Simulation summary

F2 O1 (Fm-3m, no. 225) / vdW-DF3-opt2 / volume: 9.9 Å^3/atom
BaFe4O7 (P63/m), +2.25% uniaxial strain along [1-100] / r²SCAN (remark: not the ground state) / volume: 13.6 Å^3/atom [lab value: unstrained BaFe4O7 (P63/m): volume = 13.27 Å³/atom (diffraction)]
FeCo3Pt (P21/m), -0.75% biaxial strain in the (001) plane / PET-OMat-S (machine-learned potential) / E(ε) − E(0): 1.007 meV/atom / mean in-plane stress σ_∥ (positive = tensile): -1.828 GPa
VSiO2 (R-3m) / HSE06 / mean density of states in a window of roughly ±0.2 eV centred on E_F: 0.492 states/eV per atom / average v_F: 4.490 10⁵ m/s